DFT results

- trititanium pentoxide (Cmc2_1): r²SCAN+U highest magnetic moment on any atom 0.66 Bohr magnetons, volume magnetization μ0M 0.00 T, energy of the lowest non-ferromagnetic order relative to the ferromagnetic state -6 meV per magnetic atom
- K2CdZnP2 (Ibam): DFT-HSE06 computed VBM–CBM gap 1.4 eV
- CuSi(OH)6 (P1): r²SCAN+rVV10 computed VBM–CBM gap 1.4 eV
- Gd2Ir6Cu6Zn5 (R-3m): DFT-r2SCAN average volume per atom 15 Å3/atom
- NiFeSe4 (P21/c): a study of an altermagnet's splitting in HSE06 (with r²SCAN's k-mesh correction) (remark: from a coarse k-mesh) mean AM spin splitting at the HSE06 level 0.060 eV
- Ni5O4(SO4)2 (C2/m): r²SCAN+U (remark: the magnetic order is undecided) total magnetic moment per atom 0.0 μB per atom
- TlPbBr2Cl (Cmcm): DFT-r2SCAN optical dielectric constant calculated with r2SCAN 4.71
- TlHgF3 (Pm-3m): DFT-PBE ρ_calc 7.84 g/cc, energy relative to the most stable decomposition products 27 meV atom⁻¹, cohesive energy Ec 2.67 eV per atom
- Fe3CoAs2 (P4mm): DFT-r2SCAN ΔHf 0.0 eV per atom
- lead pyrosulfate (C2/c): r²SCANh average volume per atom 18 Å3/atom
- lanthanum metaborate (Cc): DFT-r2SCAN elastic shear modulus 116 GPa, modulus of elasticity in tension 286 GPa
- wurtzite magnesium selenide (P6_3mc): DFT-r2SCAN average volume per atom 26 Å3/atom
- Li2AgGe (R-3m): DFT-r2SCAN average volume per atom 15 Å3/atom; vs observed: volume = 15.20 Å³/atom (150 K, diffraction)
- Li7Si2O6(AsO4) (Pmn2_1): DFT-HSE06 computed VBM–CBM gap 6.8 eV
- Sr4HgSn2 (R-3m): DFT-HSE06 computed VBM–CBM gap 0.3 eV
- LiPO2F2 (P42mc): DFT-r2SCAN optical dielectric constant calculated with r2SCAN 1.94
- Pb2InNbO6 (R3): DFT-r2SCAN ΔHf -2.0 eV per atom
- SrCa2Ti2O7 (I4/mmm): r²SCANh computed VBM–CBM gap 3.1 eV
- sodium aluminum sulfate (C2): DFT-r2SCAN ΔHf -1.9 eV per atom
- WMoCr2Rh6 (P2_1/m): DFT-r2SCAN compression modulus 245 GPa
- Cu2MgSiTe4 (I-4): HSEsol computed VBM–CBM gap 1.5 eV
- Cs2Ba4I9 (P-1): r²SCAN+rVV10 ΔHf -1.9 eV per atom
- LiBeSi3N5 (P2_1): DFT-HSE06 ΔHf -1.2 eV per atom
- HfNiBe (P-62m): DFT-r2SCAN ΔHf -0.4 eV per atom
- LiZn2AlS4 (Pmn2_1): G₀W₀@r²SCAN, before the exciton computed fundamental gap from G0W0 without electron–hole interaction 4.76 eV
- PuSc2Ru (Cmmm): DFT-PBE ρ_calc 8.47 g/cc, energy relative to the most stable decomposition products 36 meV atom⁻¹, cohesive energy Ec 4.87 eV per atom, total density of states (TDOS) at EF 1.31 per eV per atom
- Sr5TlAl5 (P-6m2): DFT-r2SCAN total magnetic moment per atom 0.0 μB per atom
- MnClF (Pmn2_1): r²SCAN+U ΔHf -2.2 eV per atom
- NiWN2 (P6_3/mmc): DFT-r2SCAN ρ_calc 11.81 g/cc, energy relative to the most stable decomposition products 94 meV atom⁻¹, cohesive energy Ec 5.81 eV per atom
- La2PdPtBi2 (P-4m2): DFT-HSE06 ΔHf -1.2 eV per atom
- K2Ni3Se4 (Fmmm): DFT-r2SCAN total magnetic moment per atom 0.0 μB per atom
- rhombohedral rubidium germanium bromide: DFT-PBE computed Eg^dir 1.47 eV